Crystal & Space group & System & Theory & Remark & Result & measured \\
\hline
TiRuIr$_2$O$_8$ & Cmm2 & $\mathrm{N_{i}}^{0}$ center, 24-atom host supercell, chemical potentials taken from the elemental phases & PET-OMAD-S (machine-learned potential) & - & E$_f$ 3.66 eV & - \\
B1 magnesia(110) & - & 13.5 Å thick & DFT (LDA) & - & surface formation energy 2.72 J m⁻² & MgO (Fm-3m): surface energy = 1.2 J/m² (298 K) \\
TiPtSi$_2$(100) & Pmn2$_1$ & 8.1 Å thick & PW91 & doubtful: it includes the strain energy of another functional's geometry & surface formation energy 1.01 J m⁻² & - \\
CsTlClI & P4mm & - & DFT (PBEsol) & - & K$_0$ 12 GPa & - \\
TaWN$_2$(100) & Pmn2$_1$ & 9.2 Å thick & DFT (PBE) & - & work function φ 3.79 eV & - \\
CdMgCl4 & C2/m, no. 12 & 2D slab, 2 layers thick & PBE+D3(BJ) & - & calculated smallest direct gap 4.104 eV & - \\
2H-gallium(III) phosphide(10$\bar{1}$0) & - & 10.1 Å thick & HSE06@PBE & - & calculated band gap 2.21 eV & GaP (P63mc): band gap = 2.19 eV (nanostructure, film, 10 K, photoluminescence excitation) \\
InGa$_2$Al$_3$As$_6$ & Pm & $\mathrm{Cu_{i}}^{0}$ center, calculated in a cell of 24 atoms & DFT (PBEsol) & - & displacement d$_{max}$ of the most displaced host atom 0.184 Å & - \\
AlSb$_2$BiTe$_5$ & P3m1 & $\mathrm{v_{Te}}^{0}$ center (site 3 of 5), 36-atom host supercell, chemical potentials taken from the elemental phases & SevenNet-l3i5 (machine-learned potential) & doubtful: it includes the strain energy of another functional's geometry & E$_f$ 1.08 eV & - \\
YSc$_2$In$_2$N$_5$ & Imm2 & $\mathrm{O_{N}}$ center (site 1 of 5), 1 of 15 replaced & DFT (LDA) & - & substitution energy E$_{sub}$ -2.58 eV & - \\
CrB-type ZrNi(010) & - & 9.9 Å thick & DFT (PBEsol) & - & work function φ 3.63 eV & - \\
Ga$_2$AlP$_2$As(11$\bar{2}$0) & P3m1 & 5.9 Å thick & HSE06@PBE & - & calculated smallest direct gap 1.269 eV & - \\
orthorhombic perovskite sodium magnesium trifluoride & - & $\mathrm{O_{i}}^{0}$ center, 40-atom host supercell, chemical potentials taken from the elemental phases & SevenNet-l3i5 (machine-learned potential) & - & E$_f$ 3.47 eV & - \\
Ti$_3$Co$_3$GeSi$_2$ & P31m & - & DFT (r2SCAN) & - & DOS within ~0.4 eV of E$_F$ 0.655 states/eV per atom & - \\
InGaS$_2$ & R3m & 2D form, 1 ML & PBE+D3 & doubtful & ionization potential 6.53 eV & - \\
diamond (carbon) & - & (111)-oriented surface, 10.3 Å thick hydrogen-passivated film & DFT (PBEsol) & - & ionization potential 3.46 eV & - \\